DFT results

Crystal  Space group  Theory  B_0 [GPa]  measured
ZrSi2C3  No. 119  PET-OMat-S (machine-learned potential)  176  -
ordered HgSe0.4Te0.6  No. 8  Stillinger-Weber (force field)  45  -
TaVCo6  No. 187  SevenNet-l3i5 (machine-learned potential)  246  -
epsilon-HfH2  I4/mmm  DFT-PBEsol  157  -
ordered Cd0.6Hg0.2Zn0.2Se  No. 9  PET-OMAD-S (machine-learned potential)  54  -
La3Si2N3O4  No. 71  MACE-MPA-0 (machine-learned potential)  169  -
CaAl2ZrO6  No. 123  SCAN  222  -
rock-salt scandium(III) nitride  -  DFT (LDA)  221  bulk modulus 221 GPa (powder, synchrotron XRD in a diamond anvil cell to 53.9 GPa)
Ag3CuCl2Br2  R-3m  GFN1-xTB (tight binding)  64  -
CoCuAl2  No. 123  PET-OMat-S (machine-learned potential)  140  -
Hg3S2Se  No. 119  PBE+D3(BJ)  54  -
Sr2CaMoO6  No. 225  DFT-PBE  116  -
L21 Ru2FeSn  -  MACE-MPA-0 (machine-learned potential)  195  -
La4N2O3  No. 58  MACE-MPA-0+D3(BJ) (machine-learned potential)  90  -
face-centered cubic titanium  -  optB88-vdW  112  Ti (α, P63/mmc): bulk modulus 108.4 GPa
chalcopyrite magnesium germanium diarsenide  -  WC  55  -